Calculated properties

* VCs₂AsO₅ (Pma2): derived from G₀W₀@HSE06 one-shot GW bandgap correction ΔE_g on top of HSE06 1.55 eV
* A15 V3Ga (Pm-3n): PBE E_f -0.17 eV atom⁻¹
* sylvanite AuAgTe₄: PBE volume 29.4 Å³/atom; vs observed: volume 27.81 Å³/atom (diffraction)
* NaCoPO4 (Pnma): r2SCAN+U E_f -2.23 eV atom⁻¹
* AgMnFeO4 (P2/m): r2SCAN+U largest atomic magnetic moment 3.98 μ_B, magnetisation μ_0M 0.00 T, FM stabilisation energy against the most favourable competing order -25 meV per magnetic atom
* ReOF₅ (P-1): r2SCAN+rVV10 magnetic moment 0.00 μB per atom
* GeH₄ (I4/mmm): r2SCAN+rVV10 E_f 0.37 eV atom⁻¹
* HfNiRhSi (P63mc): PBE magnetic moment 0.00 μB per atom
* RbAlSe₂O₈ (P-1): r2SCAN density 3.55 g/cm^3, cohesive energy of the solid 4.07 eV atom⁻¹
* cesium platinum selenide (Cs₂Pt₃Se₄) (Fmmm): r2SCAN+rVV10 density 7.55 g/cm^3, formation energy with respect to competing phases -9 meV per atom, cohesive energy of the solid 4.23 eV atom⁻¹
* tantalum niobium selenide (Ta₃NbSe₂) (P4mm): r2SCAN+rVV10 E_f -0.58 eV atom⁻¹
* Y₃Mg₃Co₄ intermetallic (Cmmm): r2SCAN volume 20.1 Å³/atom